Simulation summary

RhPbS [#14] by SCAN => volume 19.6 Å³/atom
LiCd2GaSe3S [#8], Cm atomic arrangement with 50% mixed pairs by DFT (r2SCAN) => volume 25.0 Å³/atom
L12 Pt3Sn, +2% uniaxial strain parallel to [111] by vdW-DF-cx => volume 16.5 Å³/atom; vs experimental value: unstrained Pt3Sn (Pm-3m): volume = 16.00 Å³/atom (diffraction)
Zr2TiSe3Te3 [#156] by r2SCAN+D3(BJ) => volume 27.0 Å³/atom
CoInCu4 [#6] by DFT-PBEsol => volume 12.7 Å³/atom
Ti5WZn2 [I4/mmm] by r2SCAN+SOC => volume 16.0 Å³/atom
Mg2CuInS4 [#121] by DFT-PBEsol => volume 21.6 Å³/atom
VPd4Si5 [P3m1] by DFT-PBEsol => volume 15.7 Å³/atom
ScSnBr5 [Immm] by DFT-PBEsol => volume 34.9 Å³/atom
MgCd2ZnS4 [#111] by DFT (LDA) => volume 21.8 Å³/atom
TlCrF6 [R-3], +0.75% biaxial strain in the (0001) plane by DFT (LDA) => volume 12.5 Å³/atom
BaAu2Al2 [#12], under 0.5 GPa pressure by optB86b-vdW => volume 22.9 Å³/atom
Ba3Bi2S7 [#139] by DFT-PBEsol => volume 28.3 Å³/atom
Ba2Pt3CuSn4 [P-4m2] by DFT (r2SCAN) => volume 24.1 Å³/atom
SnWMoS6 [#156] by rev-vdW-DF2 => volume 19.3 Å³/atom
HfZr2VN4 [C2], spins alternating (110) planes by DFT-PBEsol => volume 11.0 Å³/atom
Sr3Mg4La [P4/mmm] by PET-OMat-S (machine-learned potential) => volume 35.0 Å³/atom
C6H12Se2 [#2] by rVV10 => volume 10.3 Å³/atom
ZrVCu2Pb4 [P4mm] by HSE12s (remark: doubtful) => volume 21.7 Å³/atom
CoCuP [#216] by DFT (r2SCAN) => volume 12.1 Å³/atom
V2FePt9 [#123] by hybrid DFT (HSE06) (remark: doubtful) => volume 14.8 Å³/atom
CrMo3 [#225], under 5 GPa pressure by revTPSS => volume 14.2 Å³/atom
LaHgSbS [#166], biaxial ε_∥ = -1.2%, (0001) plane by PET-OMat-S+D3(BJ) (machine-learned potential) => volume 27.7 Å³/atom
KBiZr2O6 [#146] by LDA+U => volume 13.7 Å³/atom
SbSeBr [#186] by DFT (LDA) => volume 27.8 Å³/atom
beta-WSi2, +2% uniaxial strain parallel to [0001] by SCAN => volume 13.3 Å³/atom; vs experimental value: unstrained WSi2 (I4/mmm): volume = 13.48 Å³/atom (diffraction)
In3Ga4SbAs6 [#8] by GFN1-xTB (tight binding) => volume 25.1 Å³/atom
C12H12S4 [P21/c] by rVV10 => volume 10.1 Å³/atom; vs experimental value: volume = 10.66 Å³/atom (296 K, diffraction)
Al2V3Mo2 [R-3m] by DFT (r2SCAN) => volume 14.5 Å³/atom
In4P2BiSb [#6], Pm atomic arrangement with 83% mixed pairs by DFT-PBEsol => volume 30.5 Å³/atom
WCo3Si4 [R3] by HISS => volume 11.6 Å³/atom
SrMgHg2In2 [#164] by PET-OMat-S (machine-learned potential) => volume 27.5 Å³/atom